Si-XII; GGA-PBE; volume 18.2 Å³/atom; vs measured: Si (Fd-3m): volume 20.02 Å³/atom (diffraction)
monoclinic CuF₂, -1.5% [001] uniaxial strain; GGA-PBE (remark: not the ground state; doubtful); density of states within about 0.2 eV of the Fermi level 0.230 states/eV per atom; spin polarisation near the Fermi level -43.03 %; largest spin moment on one atom 0.720 μB; energy relative to the unstrained cell 0.711 meV/atom; uniaxial stress, positive in tension -1.128 GPa; vs measured: unstrained CuF2 (monoclinic distorted rutile, P21/c): ordered moment 0.75 μB (for Cu, neutron powder diffraction)
γ-TeO2 (P212121), +1.6% uniaxial strain along [100]; HSE06@PBE; calculated band gap 4.07 eV; vs measured: TeO2 (P41212): optical gap 3.69 eV (from a Tauc plot for an indirect gap, at room temperature, by diffuse reflectance, on a powder)
GaAl₃O₆ (R3), lattice parameters set to ScAl₃O₆ values; GGA-PBEsol; mean distance to the nearest neighbour 1.903 Å; mean distance from the Ga site to its 6 nearest neighbours 2.031 Å
HfZrNbN3 (I4mm); GGA-PBEsol; lattice constant a 3.162 Å; lattice constant c 13.48 Å; density 9.973 g/cm³; mean distance to the nearest neighbour 2.204 Å; shortest distance from Zr to its first shell of neighbours 2.188 Å; longest distance from Zr to its first shell of neighbours 2.331 Å
Hf₂Nb₂TaC₅ (R3m); SevenNet-l3i5 (machine-learned potential) (remark: without LO-TO splitting); highest zone-center phonon frequency 649 cm-1
WMoTe₄, 2D slab, biaxial in-plane strain ε = -1.2%; Stillinger-Weber (force field); energy relative to the unstrained cell 3.501 meV/atom; mean in-plane stress, positive in tension -1.310 N/m
HfWCo₂Si₂ (Pmc2₁); TPSS; density of states within about 0.4 eV of the Fermi level 0.516 states/eV per atom
LuAuSn (F-43m); GGA-PBE; density of states within about 0.2 eV of the Fermi level 0.074 states/eV per atom
WMoSSe₃ (P3m1), (0001) plane strained biaxially by -1%; GGA-PBEsol; calculated smallest direct gap 1.644 eV
PbSi₄C₃Ge₂ (R3m); GFN1-xTB (tight binding); volume 16.1 Å³/atom
Re₄Se₅Te₃ (P3m1); PBE+D3(BJ); density of states within about 0.4 eV of the Fermi level 0.817 states/eV per atom; spin polarisation near the Fermi level 4.03 %